## Zr4Se2TeS5 [Cm, No. 8]
DD-r2SCANH results
theoretical band gap: 1.03 eV

## MnP-type iridium monosilicide [Pnma, No. 62]
WC results
theoretical band gap: 0.00 eV

## Sb3Al2P4As [R3m, No. 160]
PBEsol results
remark: doubtful: it relaxed to a cell whose proportions differ from the given one's by over 8%
theoretical band gap: 0.00 eV

## ZrNbN [P4/nmm]
mBEEF results
theoretical band gap: 0.00 eV

## AlHf7C2N2 [Pmm2, No. 25], at 8 GPa
BEEF-vdW results
theoretical band gap: 0.00 eV

## NaSrHfBiO6 [F-43m]
HSE06 results
theoretical band gap: 3.31 eV

## GaV2C [R-3m, No. 166]
HSE06 results
theoretical band gap: 0.00 eV

## ZnHg2CdS4 [Fmm2, No. 42]
MN15 results
theoretical band gap: 2.74 eV

## MgAsP [C222]
LDA results
theoretical band gap: 0.91 eV

## MoNbSe5 [P21/m, No. 11], lattice fixed to that of NbCrSe5
HSE06 results
theoretical band gap: 0.00 eV

## Li4BaAs2 [R-3m, No. 166], lattice fixed to that of BaLi4Sb2
HSE06 results
theoretical band gap: 1.41 eV

## Cd3HgS4 [Pm-3m]
MS-PBEl results
theoretical band gap: 0.00 eV

## H2HgF4 [C2/m, No. 12]
SCAN0 results
theoretical band gap: 5.62 eV

## orthorhombic silicon disulfide, [001] axis strained uniaxially by -1%
LDA results
theoretical band gap: 2.68 eV

## Zn2PN3 [Cmc21, No. 36], biaxial ε∥ = -1%, (001) plane
DSH results
theoretical band gap: 4.71 eV
measured: unstrained Zn2PN3 (Cmc21): band gap = 3.7 eV (powder, diffuse reflectance)

## VP2S6 [R3, No. 146]
r2SCAN+rVV10 results
theoretical band gap: 0.00 eV

## Ti3Te2Se [R32], on the lattice of Zr3Te2Se
PBEsol results
theoretical band gap: 0.00 eV

## Co5Al7 [Amm2], +4.5% shear strain between [100] and [010]
r2SCAN results
theoretical band gap: 0.00 eV

## Sn3Ge3Se5Te [P4mm], +1.6% biaxial strain in the (001) plane
HSE06 results
theoretical band gap: 0.54 eV

## Pd5Pt2Fe2Mn [P4mm, No. 99], biaxial ε∥ = -2.4%, (001) plane
LDA results
theoretical band gap: 0.00 eV

## LaY2O4I [P4/mmm]
HSE06 results
theoretical band gap: 3.29 eV

## NiAgAu2In2 [P3m1]
HSE06 results
theoretical band gap: 0.00 eV

## Zn3MgSe4 [P-43m, No. 215]
HSE06 results
theoretical band gap: 2.58 eV

## tungsten diarsenide (WAs2) [Pa-3, No. 205]
WC results
theoretical band gap: 0.00 eV